First-principles data

Ca₃Al₂O₆ in I4/mmm, pressure: 6 GPa / PBEsol / low-frequency dielectric constant 15.4; vs experimental value: Ca3Al2O6 (Pa-3) at ambient pressure: static permittivity 14.5 (ceramic, microwave frequency, sintered at 1425 C)
Sr4Br7Cl in Pm / PBEsol / low-frequency dielectric constant 6.4
Zn2CdC3N6 in C2/m / r2SCAN / low-frequency dielectric constant 15.2
CuBC₄N₄ in P4̄3m, (111) in-plane biaxial strain of +1.2% / r2SCAN / low-frequency dielectric constant 3.3
ordered AlAs₀.₂Sb₀.₈ in Imm2 / PBEsol (remark: doubtful) / low-frequency dielectric constant 13.2
Li2LuYSe4 in P2/m, on the lattice of Li2LaYSe4 / r2SCAN / low-frequency dielectric constant 36.7
B1 CaO, pressure: 8 GPa / PBEsol / low-frequency dielectric constant 13.2; vs experimental value: CaO (Fm-3m) at ambient pressure: static permittivity 11.96
brookite TiO₂ in Pbca, +1.6% [001] uniaxial strain / r2SCAN+D3(BJ)-ATM / low-frequency dielectric constant 60.5; vs experimental value: unstrained TiO2 (brookite, Pbca): static permittivity 80 (natural mineral sample)